{"compound": "HfTiSnS6", "space_group": "P3m1", "method": "rVV10", "theoretical largest eigenvalue gap in the neighborhood of the Fermi level [eV]": 0.408, "theoretical ε(lowest unoccupied) − ε(highest occupied) [eV]": 0.408}
{"compound": "ZnAl2O4 spinel", "space_group": "Fd-3m", "system": "Se substituting for Zn, 1 in 4", "method": "DFT-PBEsol", "theoretical largest eigenvalue gap in the neighborhood of the Fermi level [eV]": 1.722, "theoretical ε(lowest unoccupied) − ε(highest occupied) [eV]": 1.722}
{"compound": "In4Ga4P3As5", "space_group": "#6", "system": "silicon replacing arsenic (site 3 of 5), 1/10 substitution", "method": "DFT-r2SCAN", "theoretical largest eigenvalue gap in the neighborhood of the Fermi level [eV]": 0.510, "theoretical ε(lowest unoccupied) − ε(highest occupied) [eV]": 0.000}
{"compound": "BeCdGe2P4", "space_group": "#82", "system": "mercury replacing cadmium, 1/5 substitution", "method": "DFT-HSE06", "theoretical largest eigenvalue gap in the neighborhood of the Fermi level [eV]": 1.691, "theoretical ε(lowest unoccupied) − ε(highest occupied) [eV]": 1.691}
{"compound": "ZrS3", "space_group": "#11", "method": "rev-vdW-DF2", "theoretical largest eigenvalue gap in the neighborhood of the Fermi level [eV]": 1.082, "theoretical ε(lowest unoccupied) − ε(highest occupied) [eV]": 1.082, "lab value": "optical gap 2.17 eV (monoclinic, single crystal, optical transmission)"}
{"compound": "β-Zn2V2O7", "method": "DFT-HSE06", "theoretical largest eigenvalue gap in the neighborhood of the Fermi level [eV]": 3.465, "theoretical ε(lowest unoccupied) − ε(highest occupied) [eV]": 3.465}
{"compound": "YGe2TaO8", "space_group": "#82", "system": "neutral germanium vacancy (site 2 of 2), supercell of 24 atoms", "method": "DSH", "theoretical largest eigenvalue gap in the neighborhood of the Fermi level [eV]": 4.025, "theoretical ε(lowest unoccupied) − ε(highest occupied) [eV]": 4.025, "total spin magnetic moment of the cell [Bohr magnetons]": 4, "maximum spin magnetic moment on a single atom [Bohr magnetons]": 0.766}
{"compound": "Sc4In2AlN7", "space_group": "#12", "system": "lead replacing scandium (site 2 of 2), 1/8 substitution", "method": "mBJ", "theoretical largest eigenvalue gap in the neighborhood of the Fermi level [eV]": 1.222, "theoretical ε(lowest unoccupied) − ε(highest occupied) [eV]": 0.000}
{"compound": "Ga2Al2B3As7", "space_group": "#119", "system": "sulfur replacing arsenic (site 1 of 4), 7.14% S substitution", "method": "TASK", "theoretical largest eigenvalue gap in the neighborhood of the Fermi level [eV]": 0.438, "theoretical ε(lowest unoccupied) − ε(highest occupied) [eV]": 0.077}
{"compound": "BaAgAuS2", "space_group": "C2/m", "method": "MS1", "theoretical largest eigenvalue gap in the neighborhood of the Fermi level [eV]": 0.873, "theoretical ε(lowest unoccupied) − ε(highest occupied) [eV]": 0.873}
{"compound": "AgAlTe2", "space_group": "I-42d", "method": "B3PW91", "theoretical largest eigenvalue gap in the neighborhood of the Fermi level [eV]": 2.372, "theoretical ε(lowest unoccupied) − ε(highest occupied) [eV]": 2.372, "lab value": "band gap 2.35 eV"}
{"compound": "MgO", "system": "silver replacing magnesium, 1/16 substitution", "method": "DFT-HSE06", "theoretical largest eigenvalue gap in the neighborhood of the Fermi level [eV]": 3.643, "theoretical ε(lowest unoccupied) − ε(highest occupied) [eV]": 0.539, "total spin magnetic moment of the cell [Bohr magnetons]": 1, "maximum spin magnetic moment on a single atom [Bohr magnetons]": 0.460, "lab value": "undoped MgO (Fm-3m): band gap 7.8 eV"}
{"compound": "Pb7F12Br2", "space_group": "#174", "method": "DSH+SOC", "theoretical largest eigenvalue gap in the neighborhood of the Fermi level [eV]": 5.792, "theoretical ε(lowest unoccupied) − ε(highest occupied) [eV]": 5.792}
{"compound": "β-HfMo2O8", "system": "phosphorus replacing oxygen (3-fold site), 1/32 substitution", "method": "DFT-HSE06", "theoretical largest eigenvalue gap in the neighborhood of the Fermi level [eV]": 1.910, "theoretical ε(lowest unoccupied) − ε(highest occupied) [eV]": 1.910, "total spin magnetic moment of the cell [Bohr magnetons]": 1, "maximum spin magnetic moment on a single atom [Bohr magnetons]": 0.456}
{"compound": "K3ReH6", "space_group": "Fm-3m", "system": "Sr substituting for K (6-fold site), 1 in 12", "method": "DFT-PBEsol", "theoretical largest eigenvalue gap in the neighborhood of the Fermi level [eV]": 1.241, "theoretical ε(lowest unoccupied) − ε(highest occupied) [eV]": 0.000}
{"compound": "wurtzite CdTe", "method": "DFT-HSE06", "theoretical largest eigenvalue gap in the neighborhood of the Fermi level [eV]": 1.619, "theoretical ε(lowest unoccupied) − ε(highest occupied) [eV]": 1.619, "lab value": "CdTe (P63mc): band gap 1.47 eV (film, UV-Vis absorption)"}